Calculated properties

Compound	Space group	System	Method	Atomic volume [Å^3/atom]	observed
zircon (ZrSiO4)	-	(110) biaxial strain, ε = +1%	rigid-ion Morse (force field)	11.0	unstrained ZrSiO4 (I41/amd): volume = 10.90 Å³/atom (diffraction)
TiMoAs2	Pmc21	-	SOGGA	16.0	-
Li6 O6 U1	R-3m	uniaxially strained by +3% along [1-100]	BEEF-vdW	11.9	unstrained Li6 O6 U1 (R-3m): volume = 11.35 Å³/atom (diffraction)
C2H6Cu	P21/c	-	rVV10	8.0	-
Hf2 La2 O5 Se2	I4/mmm	(001) biaxial strain, ε = +0.75%	GGA-PBEsol	18.2	-
Ir1 Sn2	Fm-3m	(110) biaxial strain, ε = -0.75%	GGA-PBEsol	21.1	unstrained Ir1 Sn2 (Fm-3m): volume = 21.22 Å³/atom (diffraction)
Cr2 Mn1 Se6 Si1	R3	(0001) biaxial strain, ε = -2%	HSE06 hybrid DFT	20.0	-
Ca1 Ge1 Te2	P4/mmm	-	GGA-PBEsol	28.8	-
Na1 S2 Sb1	C2/m	(001) biaxial strain, ε = +3%	PET-OMAD-S (machine-learned potential)	23.5	unstrained Na1 S2 Sb1 (P-1): volume = 23.95 Å³/atom (diffraction)
tetragonal YNbO4	-	under an applied pressure of 6 GPa	GGA-PBEsol	11.6	YNbO4 (C2/c) at ambient pressure: volume = 12.36 Å³/atom (diffraction)
Ge1 O4 Ti1	Cmmm	-	GGA-PBEsol	9.9	-
Hf1 In6 Zr1	I4mm	-	PET-MAD-S 1.6 (machine-learned potential)	22.1	-
cubic KNbO3	-	uniaxially strained by +2% along [001]	r2SCAN meta-GGA	12.9	unstrained KNbO3 (P4mm): volume = 12.98 Å³/atom (diffraction)
ilmenite CdSnO3	-	uniaxially strained by +1.2% along [1-100]	PET-MAD-S 1.6 (machine-learned potential)	13.0	-
C24H12B2N4S4	P-1	under an applied pressure of 2 GPa	r2SCAN+D4	10.8	C24H12B2N4S4 (P-1) at ambient pressure: volume = 12.53 Å³/atom (173 K, diffraction)
Al4 Fe1 Sc2 Sn2	I4/mmm	-	MS-PBEl	19.1	-
BaMoPO6	P312	-	GGA-PBEsol	13.5	-
Pd5 Ru1	C2/m	uniaxially strained by -1.6% along [100]	GGA-PBEsol	14.2	-
Hf5 Se8 Zr1	P1	uniaxially strained by -0.5% along [001]	r2SCAN meta-GGA	22.0	-
Mg2Hg3ZnS6	P3m1	-	PET-OMat-S (machine-learned potential)	24.5	-
Bi4 S1 Se1 Te4	P2/m	-	rev-vdW-DF2	32.3	-
Cu1 Ga2 Ir4 Zn1	P4/mmm	-	rMS-RPBEl	13.4	-
Co2 Mn1 Pb1	Fm-3m	uniaxially strained by +0.75% along [001]	r2SCAN meta-GGA	14.1	-
Ge2 O8 Ti1 Zr1	I-4	(001) biaxial strain, ε = +2.4%	SevenNet-0 (machine-learned potential)	10.5	-
Ag5 Mg4 Zr1	P4/mmm	(110) biaxial strain, ε = +1%	GGA-PBEsol	18.2	-
A15 Mo3Ge	-	-	vdW-DF	15.8	-
Mg1 Pt1 Si1	Pnma	-	MACE-MPA-0 (machine-learned potential)	16.2	-
Ge1 Hg3 S2 Se2	Cmmm	-	PET-OMat-S (machine-learned potential)	22.6	-
Ag1 Bi2 Pd9	P4/mmm	under an applied pressure of 2 GPa	HSE06 hybrid DFT	16.3	-
TiNbV2N4	P4/mmm	-1% biaxial strain in the (110) plane	GFN1-xTB (tight binding)	8.0	-
AuNiS2	P2/c	-	GGA-PBEsol	16.4	-
chalcopyrite ZnGeAs2	-	under an applied pressure of 0.5 GPa	PET-OMAD-S (machine-learned potential)	22.3	ZnGeAs2 (I-42d) at ambient pressure: volume = 22.40 Å³/atom (diffraction)